When wurtzite InN in P63mc is calculated with DFT (PBEsol) (remark: without LO-TO splitting), the highest Γ-point phonon frequency is 549 cm^-1. Measurements on InN (F-43m) find a highest zone-centre phonon of 457 cm⁻¹ (film, Raman scattering).